Task: estimate the r2SCAN result for ordered Zn<sub>0.5</sub>Hg<sub>0.5</sub>O in C2/c, monoclinic ((001) biaxial strain, ε<sub>∥</sub> = -4.5%, ε<sub>⊥</sub> = 0) (remark: without LO-TO splitting).
Answer: highest-frequency Γ mode without LO–TO splitting 706 1/cm

Q: What does PET-MAD-S 1.6 (machine-learned potential) give for InP (indium phosphide) in Cmc2<sub>1</sub>, orthorhombic?
A: The highest phonon frequency at q = 0 for the cell used in the calculation is 322.1 1/cm.

Q: What does PBEsol give for open-framework silicon (Si24) in Cmcm, orthorhombic ((010) plane strained biaxially by +0.5%)?
A: The V/N is 21.8 Å³ per atom.
Measurements on unstrained Si (Fd-3m) find a volume of 20.02 Å³/atom (300 K, diffraction).

Task: estimate the HSE06+BSE result for yavapaiite-type SrGeP<sub>2</sub>O<sub>8</sub> in C2/m, monoclinic.
Answer: lowest direct exciton binding energy 1.215 eV and refractive index at 589 nm including excitonic effects 1.744